{"compound": "zinc-blende Si₀.₅Ge₀.₅", "system": "Si_Ge⁰, supercell of 54 atoms", "method": "DFT-LDA", "theoretical widest gap near the Fermi level [eV]": 0.540, "theoretical gap between filled and empty levels [eV]": 0.540, "experiment": "Si0.5Ge0.5 (alloy, amorphous): optical gap 1.45 eV (film, hydrogenated a-Si,Ge:H, about 50 at.% Ge, glow discharge, Tauc plot)"}
{"compound": "ordered W₀.₅Mo₀.₅S₂", "space_group": "No. 187", "system": "Cl_S (next to 3 W), substituted fraction x = 1/16", "method": "HSE06 hybrid DFT", "theoretical widest gap near the Fermi level [eV]": 0.800, "theoretical gap between filled and empty levels [eV]": 0.000, "experiment": "undoped W0.5Mo0.5S2 (alloy, P63/mmc): band gap 1.4 eV (photoluminescence at ambient conditions)"}
{"compound": "Sb₂Se₂Te", "space_group": "No. 160", "system": "V_Te⁰, +2% biaxial strain in the (0001) plane, 35-atom supercell", "method": "PBE+D3(BJ)", "theoretical widest gap near the Fermi level [eV]": 0.238, "theoretical gap between filled and empty levels [eV]": 0.238}
{"compound": "ZnCdSSe", "space_group": "No. 156", "method": "DFT (PBEsol)", "theoretical widest gap near the Fermi level [eV]": 1.279, "theoretical gap between filled and empty levels [eV]": 1.279, "experiment": "Cd0.5Zn0.5S0.5Se0.5 (wurtzite, P63mc): band gap 2.43 eV (film, 300 K, optical transmission)"}